DFT results

When AlN [F-43m] is calculated with HSE, the V/N is 10.4 Å³ per atom. Experimentally, AlN (P63mc) has a volume of 10.43 Å³/atom (diffraction).

We ran r2SCAN+rVV10 on MgAl3NOF12 [P1] and found that its V/N is 11.1 Å³ per atom.